First-principles data

FeCo3Si4 (iron cobalt silicide) [R3] | PBEsol | atomic volume 11 Å^3/atom
Li-Au-Cd compound LiAu6Cd [P4/mmm] | optB86b-vdW | atomic volume 17 Å^3/atom
Si2GeN4 [P21/m], -2.4% biaxial strain in the (100) plane | GFN1-xTB (tight binding) | atomic volume 12 Å^3/atom
Ru4RhCoAl6 [P4mm], +0.75% biaxial strain in the (001) plane | PET-OMat-S (machine-learned potential) | atomic volume 13 Å^3/atom
hexagonal close-packed iridium, 20 GPa | LDA | atomic volume 13 Å^3/atom; vs measured: Ir (Fm-3m) at ambient pressure: volume = 14.15 Å³/atom (diffraction)
Ag-Cu-Pd-In compound Ag4CuPdIn2 [Pmm2] | PBE | atomic volume 18 Å^3/atom
Nb3AlC2 (niobium aluminum carbide) [P63/mmc] | PBEsol | atomic volume 13 Å^3/atom
zinc-blende cadmium(II) oxide | optB88-vdW+U | atomic volume 17 Å^3/atom; vs measured: CdO (Fm-3m): volume = 12.95 Å³/atom (diffraction)
Co6PdNi [Pm] | EAM (force field) | atomic volume 12 Å^3/atom
CoAl [R-3m] | SevenNet-0 (machine-learned potential) | atomic volume 13 Å^3/atom
Co4GeSi3 [R3] | GFN1-xTB (tight binding) | atomic volume 12 Å^3/atom
Ni-Al compound NiAl5 [C2/m] | PBE | atomic volume 15 Å^3/atom
PdPt3Ni4Si8 (palladium platinum nickel silicide) [Pm], 10 GPa | PBEsol | atomic volume 13 Å^3/atom
Ag3Cu2NiSb2 (silver copper nickel antimonide) [Amm2] | PBE (remark: doubtful: it relaxed to a cell whose proportions differ from the given one's by over 8%) | atomic volume 18 Å^3/atom
SiSn [P63mc] | LDA | atomic volume 26 Å^3/atom
Zn-Li-Al compound ZnLiAl [P4mm] | LDA | atomic volume 16 Å^3/atom
WMoS2Se2 [P3m1] | PBE+D3(BJ) | atomic volume 18 Å^3/atom
CrCo2Ge Heusler alloy, 8 GPa | PBEsol | atomic volume 11 Å^3/atom
ScTaO4 [P21/c], -1.2% biaxial strain in the (001) plane | PET-OMat-S (machine-learned potential) | atomic volume 12 Å^3/atom
ScLaBiFeO6 [R3], (0001) biaxial strain, ε = +0.8% | PBEsol | atomic volume 13 Å^3/atom
Ni-Fe compound NiFe [R-3m] | EAM (force field) | atomic volume 11 Å^3/atom; vs measured: NiFe (P4/mmm): volume = 11.49 Å³/atom (diffraction)
Hf9Nb [P-6m2], at 10 GPa | PBEsol | atomic volume 20 Å^3/atom
Ni [Im-3m] | PBE | atomic volume 11 Å^3/atom; vs measured: Ni (Fm-3m): volume = 10.94 Å³/atom (diffraction)
CdZnO2 (cadmium zinc oxide) [P3m1], ε_[0001] = -0.75%, uniaxial | PET-OMat-S (machine-learned potential) | atomic volume 15 Å^3/atom